Simulation summary

Formula; Symmetry; Case; Theory; Remark; Volume [Å³ per atom]; measured
Pb3HfTi2O9; P4/mmm, tetragonal; -; SevenNet-l3i5 (machine-learned potential); -; 13; -
Cs2AgScCl6; P4/mmm; -; LDA; -; 27; -
Ge3Ga2Se6; R3m; -; rev-vdW-DF2; -; 23; -
Fe5B2P; I4/mcm; +4.5% biaxial strain in the (001) plane; PET-OMat-S (machine-learned potential); -; 10; unstrained Fe5B2P (I4/mcm): volume = 9.70 Å³/atom (diffraction)
TaMoN2; P-3m1, trigonal; -; PBEsol; -; 10; -
MgMnSeTe; Pmm2; -; LDA; not the ground state; 28; -
YScIn2N4; R-3m, rhombohedral; -; LDA; -; 12; -
PbMgSSe; Pmm2, orthorhombic; -; PBEsol; -; 30; -
Fe5Co6Pt2Ni; P4mm, tetragonal; -; PET-OMat-S (machine-learned potential); -; 12; -
ZnSiN2; P3m1, trigonal; P = 6 GPa; AM05; -; 10; -
Y3TlZnP4; P-43m, cubic; P = 3 GPa; BLYP; -; 30; -
MnCoNi6; P4/mmm, tetragonal; -; PBEsol; -; 11; -